HSE06 run on Mg₆ZnO₇ (magnesium zinc oxide) (I4/mmm, No. 139), (110) biaxial strain, ε = +0.8% finished: computed minimum direct band gap = 5.441 eV
r2SCAN0 run on MgSnF₆ (magnesium tin fluoride) (Fm-3m, No. 225) finished: computed minimum direct band gap = 8.888 eV
DD-r2SCANH run on Rb₂Zn₂OSe₂ (C2/m, No. 12), uniaxial strain ε = -1% along [100] finished: computed minimum direct band gap = 3.965 eV
PBEsol run on KTlI2 (R3m), +3% uniaxial strain along [11-20] finished: computed minimum direct band gap = 2.651 eV
HSE06 run on ZnSnP₂ (zinc tin phosphide) (P-4m2, No. 115), (001) biaxial strain, ε = +1.6% finished: computed minimum direct band gap = 1.256 eV; vs experiment: unstrained ZnSnP2 (chalcopyrite, I-42d): band gap = 1.45 eV
DD-RSH-CAM run on BaAl₂Te₄ (barium aluminum telluride) (I422, No. 97) finished: computed minimum direct band gap = 2.675 eV
HSE06 run on WO₃ (tungsten oxide) (P2₁/c, No. 14), strained +1.2% in shear between [001] and [010] finished: computed minimum direct band gap = 3.017 eV; vs experiment: unstrained WO3 (monoclinic, P21/c): band gap = 2.8 eV
DD-RSH-CAM run on SbPO4 (Cmcm) finished: computed minimum direct band gap = 6.513 eV
evGW@r2SCAN run on Cu₃In₃SiSe₈ (P-4, No. 81) finished: computed minimum direct band gap = 1.050 eV
r2SCAN run on Rb2Pt (Fm-3m) finished: computed minimum direct band gap = 1.769 eV
r2SCAN0 run on LuBiO₄ (lutetium bismuth oxide) (P2/c, No. 13) finished: computed minimum direct band gap = 3.100 eV
r2SCAN run on 8H-SiC (P63mc), -0.5% biaxial strain in the (0001) plane finished: computed minimum direct band gap = 3.284 eV; vs experiment: unstrained SiC (3C, F-43m): smallest direct gap = 6.0 eV (298 K)
HSE06 run on Al₂NP (Pmn2₁, No. 31), at 12 GPa finished: computed minimum direct band gap = 1.176 eV
HSE06 run on Sr₂AuBi intermetallic (Fm-3m, No. 225) finished: computed minimum direct band gap = 0.655 eV
HSE06 run on chalcopyrite CuBSe₂ (I-42d, No. 122), (100) biaxial strain, ε = -1.5% finished: computed minimum direct band gap = 2.270 eV, strain energy = 3.637 meV atom⁻¹, mean in-plane stress σ∥ (positive = tensile) = -2.316 GPa
HSE12 run on Ag₂Al₂SSe₃ (C2, No. 5), uniaxial strain ε = +2.4% along [100] finished: computed minimum direct band gap = 2.799 eV
ωB97X run on LiCo2GaO4 (I-42m) finished: computed minimum direct band gap = 8.565 eV, largest atomic spin magnetic moment = 2.631 Bohr magnetons
HSE06 run on PbO (Imm2) finished: computed minimum direct band gap = 2.458 eV; vs experiment: PbO (P4/nmm): smallest direct gap = 2.84 eV (300 K, optical absorption)
TASK run on RbMgInF4 (I4mm) finished: computed minimum direct band gap = 4.915 eV
TASK run on NaAlSnTeSe3 (P1), at 4 GPa finished: computed minimum direct band gap = 2.581 eV
HSEsol run on CdHgS₂ (cadmium mercury sulfide) (I-42d, No. 122) finished: computed minimum direct band gap = 1.090 eV
vdW-DF2 run on MgZn3O4 (P-4m2), on the lattice of CdZn3O4 finished: computed minimum direct band gap = 0.927 eV; vs experiment: Mg0.25Zn0.75O (alloy, wurtzite, P63mc): band gap = 3.8 eV (film, 300 K, optical absorption)
HSE06 run on Rb₂PtSe₂ (rubidium platinum selenide) (Immm, No. 71), (100) biaxial strain, ε = +1.2% finished: computed minimum direct band gap = 2.646 eV, strain energy = 1.332 meV atom⁻¹, mean in-plane stress σ∥ (positive = tensile) = 0.613 GPa
HISS run on Y₄Se₃S₃ (Pmc2₁, No. 26) finished: computed minimum direct band gap = 1.877 eV